DFT results

DFT-PBE predicts that quartz-type germanium oxide has a mass density of 4.023 g/cm³, an average nearest-neighbor distance of 1.767 angstrom, an a of 5.093 angstrom, a lattice constant c of 5.768 angstrom and an average distance from Ge to its 4 nearest neighbors of 1.770 angstrom. In experiments on it, the density is 4.228 g/cm³ (α-quartz type, 298 K) and a = 4.987, c = 5.652 Å (alpha-quartz type, 300 K, diffraction).

PBE+D3(BJ) predicts that NbW3S4Te4 (R3m) has a mass density of 8.530 g/cm³, an average nearest-neighbor distance of 2.522 angstrom, an a of 6.757 angstrom, a lattice constant c of 18.95 angstrom, an average distance from W to its 6 nearest neighbors of 2.572 angstrom and an average distance from Nb to its 6 nearest neighbors of 2.607 angstrom.

DFT-r2SCAN predicts that GeN<sub>4</sub>SnZn<sub>2</sub> (Pc, #7) has a mass density of 6.320 g/cm³, an average nearest-neighbor distance of 1.931 angstrom, an a of 5.338 angstrom, a cell length b of 5.659 angstrom, a lattice constant c of 8.467 angstrom and a lattice angle β of the conventional cell of 129.0 °.

DFT-PBEsol predicts that AgAuK<sub>2</sub>O<sub>4</sub> (P-1, #2) has a mass density of 5.977 g/cm³, an average nearest-neighbor distance of 2.145 angstrom, an a of 3.868 angstrom, a cell length b of 5.571 angstrom, a lattice constant c of 5.846 angstrom and an average distance from Ag to its 4 nearest neighbors of 2.029 angstrom.

DFT (LDA) gives CsCl-type MoTa a mass density of 14.43 g/cm³, an average nearest-neighbor distance of 2.746 angstrom, an average distance from Mo to its 8 nearest neighbors of 2.746 angstrom and an average distance from Ta to its 8 nearest neighbors of 2.746 angstrom.

DFT-PBE gives Cs<sub>2</sub>I<sub>6</sub>LiSb (Amm2, #38) a mass density of 4.090 g/cm³, an average nearest-neighbor distance of 3.152 angstrom, an a of 12.82 angstrom, a cell length b of 8.502 angstrom, a lattice constant c of 8.607 angstrom and an average I nearest-neighbor distance of 2.964 angstrom.

DFT-PBEsol gives AgAl<sub>3</sub>Na<sub>2</sub>O<sub>6</sub> (C2/m, #12) a mass density of 4.632 g/cm³, an average nearest-neighbor distance of 2.053 angstrom, an a of 4.995 angstrom, a cell length b of 8.651 angstrom, a lattice constant c of 5.738 angstrom and a lattice angle β of the conventional cell of 106.9 °.

DFT-PBEsol predicts that Co3PtPd8Ni4 (R3m) has a mass density of 11.64 g/cm³, an average nearest-neighbor distance of 2.549 angstrom, an a of 2.660 angstrom, a lattice constant c of 101.9 angstrom, an average distance from Co to its 12 nearest neighbors of 2.625 angstrom and an average distance from Pt to its 12 nearest neighbors of 2.726 angstrom.

DFT-PBE gives GeHf<sub>4</sub>Ni<sub>4</sub>Si<sub>3</sub> (P-43m, #215) a mass density of 9.399 g/cm³, an average nearest-neighbor distance of 2.503 angstrom, an a of 5.802 angstrom, an average distance from Si to its 4 nearest neighbors of 2.503 angstrom and an average distance from Ge to its 4 nearest neighbors of 2.540 angstrom.

DFT-PBE predicts that Ca3Zn6As3Bi2P (P31m) has a mass density of 5.646 g/cm³, an average nearest-neighbor distance of 2.648 angstrom, an a of 7.477 angstrom, a lattice constant c of 7.206 angstrom, an average distance from Bi to its 4 nearest neighbors of 2.781 angstrom and an average distance from P to its 4 nearest neighbors of 2.465 angstrom.

DFT-PBEsol gives W2MoS8O (Cmmm) a mass density of 3.901 g/cm³, an average nearest-neighbor distance of 2.266 angstrom, an a of 9.061 angstrom, a cell length b of 15.61 angstrom, a lattice constant c of 4.431 angstrom and an average distance from O to its 2 nearest neighbors of 2.216 angstrom.

PBE+D3(BJ) predicts that S<sub>3</sub>Sb<sub>4</sub>Se<sub>3</sub> (Cm, #8) has a mass density of 5.448 g/cm³, an average nearest-neighbor distance of 2.723 angstrom, an a of 18.67 angstrom, a cell length b of 3.952 angstrom, a lattice constant c of 6.835 angstrom and a lattice angle β of the conventional cell of 97.55 °.

PBE+D3(BJ) gives Ga<sub>6</sub>SSe<sub>3</sub>Te<sub>2</sub> (P321, #150) a mass density of 5.030 g/cm³, an average nearest-neighbor distance of 2.466 angstrom, an a of 6.663 angstrom, a lattice constant c of 16.18 angstrom, an average distance from Te to its 3 nearest neighbors of 2.652 angstrom and an average distance from S to its 3 nearest neighbors of 2.358 angstrom.

DFT-PBE predicts that MgO<sub>4</sub>Zn<sub>3</sub> (P-43m, #215) has a mass density of 4.789 g/cm³, an average nearest-neighbor distance of 1.992 angstrom, an a of 4.620 angstrom, an average distance from Zn to its 4 nearest neighbors of 2.007 angstrom and an average distance from Mg to its 4 nearest neighbors of 1.983 angstrom.

DFT-PBEsol predicts that HfLi<sub>7</sub>NaO<sub>6</sub> (P1, #1) has a mass density of 4.056 g/cm³, an average nearest-neighbor distance of 1.934 angstrom, an a of 5.454 angstrom, a cell length b of 5.651 angstrom, a lattice constant c of 5.996 angstrom and an average distance from Li to its 4 nearest neighbors of 2.026 angstrom.

PBE+D3(BJ) gives SnPbI4 (P2/m) a mass density of 5.626 g/cm³, an average nearest-neighbor distance of 3.199 angstrom, an average distance from Pb to its 6 nearest neighbors of 3.235 angstrom and an average distance from Sn to its 6 nearest neighbors of 3.192 angstrom.

DFT-PBE predicts that C<sub>4</sub>GeSi<sub>3</sub>Sn<sub>2</sub> (P3m1, #156) has a mass density of 4.941 g/cm³, an average nearest-neighbor distance of 2.042 angstrom, an a of 3.198 angstrom, a lattice constant c of 16.79 angstrom, an average distance from C to its 4 nearest neighbors of 2.001 angstrom and an average distance from Ge to its 4 nearest neighbors of 3.026 angstrom.

DFT-r2SCAN predicts that HfLa<sub>2</sub>O<sub>7</sub>Ti (Imma, #74) has a mass density of 6.895 g/cm³, an average nearest-neighbor distance of 2.090 angstrom, an a of 7.483 angstrom, a cell length b of 7.491 angstrom, a lattice constant c of 10.59 angstrom and an average distance from Ti to its 6 nearest neighbors of 1.995 angstrom.

rVV10 predicts that Ge<sub>4</sub>SSe<sub>3</sub> (R3m, #160) has a mass density of 4.829 g/cm³, an average nearest-neighbor distance of 2.611 angstrom, an a of 7.946 angstrom, a lattice constant c of 10.56 angstrom, an average distance from S to its 3 nearest neighbors of 2.548 angstrom and an average distance from Se to its 3 nearest neighbors of 2.703 angstrom.

DFT-PBE predicts that Sc2In2AlGa3O12 (R3) has a mass density of 5.645 g/cm³, an average nearest-neighbor distance of 1.976 angstrom, an a of 5.240 angstrom, a lattice constant c of 27.75 angstrom, an average distance from Al to its 6 nearest neighbors of 1.975 angstrom and an average distance from Ga to its 6 nearest neighbors of 2.046 angstrom.

DFT-PBE predicts that Sc4AlCu3 (Im-3m) has a mass density of 4.589 g/cm³, an average nearest-neighbor distance of 2.858 angstrom, an a of 6.601 angstrom, an average distance from Cu to its 8 nearest neighbors of 2.858 angstrom and an average distance from Al to its 8 nearest neighbors of 2.858 angstrom.

DFT-PBEsol predicts that GeS<sub>3</sub>Sc<sub>2</sub>Se (Imm2, #44) has a mass density of 3.892 g/cm³, an average nearest-neighbor distance of 2.518 angstrom, an a of 5.267 angstrom, a cell length b of 5.275 angstrom, a lattice constant c of 10.37 angstrom and an average distance from S to its 4 nearest neighbors of 2.613 angstrom.

DFT-PBE gives AsGa<sub>6</sub>P<sub>3</sub>Sb<sub>2</sub> (C2, #5) a mass density of 4.757 g/cm³, an average nearest-neighbor distance of 2.464 angstrom, an a of 12.95 angstrom, a cell length b of 5.765 angstrom, a lattice constant c of 8.191 angstrom and a lattice angle β of the conventional cell of 108.6 °.

DFT-PBEsol gives Ge<sub>5</sub>PbSi<sub>3</sub>Sn (P1, #1) a mass density of 5.301 g/cm³, an average nearest-neighbor distance of 2.455 angstrom, an a of 5.798 angstrom, a cell length b of 7.066 angstrom, a lattice constant c of 7.102 angstrom and an average distance from Sn to its 4 nearest neighbors of 2.631 angstrom.

DFT (LDA) gives cubic tungstic oxide a mass density of 7.067 g/cm³, an average nearest-neighbor distance of 1.895 angstrom and an average distance from W to its 6 nearest neighbors of 1.895 angstrom. In the lab, WO3 (P21/c) shows a density of 7.16 g/cm³.

DFT-PBEsol gives AlGaMg<sub>2</sub>O<sub>8</sub>Sc<sub>2</sub> (Pm, #6) a mass density of 3.917 g/cm³, an average nearest-neighbor distance of 1.944 angstrom, an a of 5.666 angstrom, a cell length b of 3.270 angstrom, a lattice constant c of 8.525 angstrom and a lattice angle β of the conventional cell of 102.8 °.

DFT-PBEsol gives Mg6ZnCdO8 (Cm) a mass density of 3.788 g/cm³, an average nearest-neighbor distance of 1.982 angstrom, an a of 10.39 angstrom, a cell length b of 6.634 angstrom, a lattice constant c of 7.735 angstrom and a lattice angle β of the conventional cell of 132.0 °.

DFT-PBEsol predicts that CaPbHf2O6 (Pmm2) has a mass density of 8.320 g/cm³, an average nearest-neighbor distance of 2.113 angstrom, an a of 4.069 angstrom, a cell length b of 8.165 angstrom, a lattice constant c of 4.207 angstrom and an average distance from Hf to its 5 nearest neighbors of 2.046 angstrom.

DFT-PBEsol gives Ge<sub>3</sub>Pd<sub>4</sub>Si (Pm, #6) a mass density of 8.986 g/cm³, an average nearest-neighbor distance of 2.473 angstrom, an a of 5.734 angstrom, a cell length b of 3.491 angstrom, a lattice constant c of 6.200 angstrom and a lattice angle β of the conventional cell of 90.05 °.

DFT-PBE predicts that Al<sub>4</sub>As<sub>2</sub>PSb (Pm, #6) has a mass density of 3.493 g/cm³, an average nearest-neighbor distance of 2.468 angstrom, an a of 7.101 angstrom, a cell length b of 4.101 angstrom, a lattice constant c of 7.109 angstrom and a lattice angle β of the conventional cell of 109.4 °.

DFT-PBEsol predicts that In2Ga2As3N (Fmm2) has a mass density of 5.818 g/cm³, an average nearest-neighbor distance of 2.228 angstrom, an a of 7.860 angstrom, a cell length b of 7.955 angstrom, a lattice constant c of 11.10 angstrom and an average distance from As to its 4 nearest neighbors of 2.542 angstrom.

DFT-PBEsol gives SiGe5N8 (R-3m) a mass density of 6.133 g/cm³, an average nearest-neighbor distance of 1.913 angstrom, an a of 5.779 angstrom, a lattice constant c of 14.13 angstrom, an average distance from Si to its 4 nearest neighbors of 1.922 angstrom and an average distance from Ge to its 4 nearest neighbors of 1.949 angstrom.